Compound; Space group; System; Method; Remark; Result; measured
BaCaCr2O6; P4/mmm; spins alternating (001) planes; PBEsol+U; -; net magnetic moment μ 0.00 μB/atom; -
HfNbSe4; -; two-dimensional crystal, +0.5% uniaxial strain in its plane, at right angles to a shortest lattice vector; GGA-PBEsol; -; "total energy per atom referenced to zero strain 0.108 meV atom⁻¹; uniaxial membrane stress (negative in compression) 0.333 N/m"; -
CdGeAs2; Amm2; -; RPBE; -; electronic density of states near the Fermi level (within about 0.4 eV) 0.286 states/eV per atom; -
SnPbGe2; Pmm2; -0.8% biaxial strain in the (100) plane; GGA-PBEsol; without LO-TO splitting; highest optical phonon frequency at Γ 220 cm⁻¹; -
Ti3NiSi4; Pm; +2.25% biaxial strain in the (001) plane; PET-MAD-S 1.6 (machine-learned potential); -; "total energy per atom referenced to zero strain 8.564 meV atom⁻¹; average in-plane stress (tensile positive) 3.845 GPa"; -
ferroelectric LiNbO3; R3c; -2% uniaxial strain along [1-100]; GGA-PBEsol; -; static k value 36.9; unstrained LiNbO3 (R3c): static permittivity = 28 (single crystal, 298 K, component along modulating field)
In2GaAs3; I-4m2; -; HSE; -; calculated minimum direct band gap 0.340 eV; -
Hg3Bi2; Pn-3m; -; GGA-PBEsol; -; atomic volume 33.4 Å^3/atom; -
InGaS3; Cm; -; HSE06@PBE; -; calculated minimum direct band gap 2.196 eV; InGaS3 (P61): band gap = 2.73 eV (imaging spectroscopic ellipsometry)
TiCrB3; Cmcm; -; optB88-vdW; doubtful: it includes the strain energy of another functional's geometry; E_form -0.56 eV atom⁻¹; -
Pb3CGe2; I-4m2; -; GGA-PBE; -; atomic volume 28.1 Å^3/atom; -
Zr2Ta3N5; I4/mmm; -; PET-OMat-S (machine-learned potential); -; "Voigt–Reuss–Hill shear modulus 79.12 GPa; Young's modulus E in the Hill approximation 216.2 GPa; elastic stiffness constant C11 386.6 GPa; elastic stiffness constant C12 292.7 GPa; elastic stiffness constant C13 158.9 GPa; elastic stiffness constant C33 438.5 GPa"; -
Ni4PtGe3; Pm; -; GGA-PBE; -; atomic volume 13.5 Å^3/atom; -
In2Ga2NAs3; Pm; -; PET-OMat-S (machine-learned potential); -; lowest zone-center optical phonon frequency (negative if imaginary) 38.00 cm⁻¹; -
Ca3GeO; Imma; -; r²SCAN; -; "lattice parameter a 6.647 Å; b-axis length 9.404 Å; cell length c 6.672 Å; ρ 3.326 g/cm3; mean nearest-neighbour distance 2.506 Å"; a = 6.69, b = 9.45, c = 6.69 Å (powder X-ray diffraction, on the paper's own axes)
WRu3; R-3m; -; GGA-PBEsol; -; E_form 0.42 eV atom⁻¹; -